{"compound": "AlIn4GaSe6", "system": "nanosheet", "method": "PET-OMat-S+D3(BJ) (machine-learned potential)", "E_form [eV per atom]": -0.47}
{"compound": "VS2", "space_group": "P-3m1", "system": "nanosheet, 1-layer-thick film", "method": "PBE+D3(BJ)", "E_form [eV per atom]": -0.87}
{"compound": "AgBiCr2O8", "space_group": "I-4", "method": "rVV10+U", "volume [Å³/atom]": 12.9, "observed": "volume 12.94 Å³/atom (diffraction)"}
{"compound": "MoSeTe", "space_group": "R3m", "method": "DFT-PBEsol", "remark": "doubtful: it includes the strain energy of another functional's geometry", "E_form [eV per atom]": -0.49}
{"compound": "rucklidgeite (PbBi2Te4)", "space_group": "R-3m", "system": "sheet, 1 layer", "method": "rVV10", "IP [eV]": 5.52}
{"compound": "ordered Hf0.25Zr0.5Ti0.25N", "space_group": "P2/m", "system": "Mo atom occupying a Zr lattice site (MoZr) (site 2 of 2), site fraction 1/8", "method": "r2SCAN+rVV10", "remark": "doubtful: it includes the strain energy of another functional's geometry", "substitution energy E_sub [eV]": 2.96}
{"compound": "AuCu", "space_group": "Pmmn", "system": "(100) surface plane, 4.2-Å-thick slab", "method": "DFT (LDA)", "work function φ [eV]": 5.20}
{"compound": "Zr2CN", "space_group": "C2/m", "method": "DFT-PBE", "volume [Å³/atom]": 12.6}
{"compound": "GeSi2C3", "space_group": "P3m1", "method": "GFN1-xTB (tight binding)", "calculated maximum bandgap in the neighbourhood of the Fermi energy [eV]": 2.054, "calculated electronic gap between occupied and empty levels [eV]": 2.054}
{"compound": "Na3LiAgCl3Br2", "space_group": "Imm2", "method": "r2SCAN+rVV10", "volume [Å³/atom]": 21.9}
{"compound": "Ba3CaTi4O12", "space_group": "Im-3m", "method": "DFT (r2SCAN)", "E_form [eV per atom]": -3.39}
{"compound": "FeOCl", "space_group": "Pmmn", "method": "DFT (r2SCAN)", "remark": "not the ground state", "magnetic moment [μB/atom]": 1.67}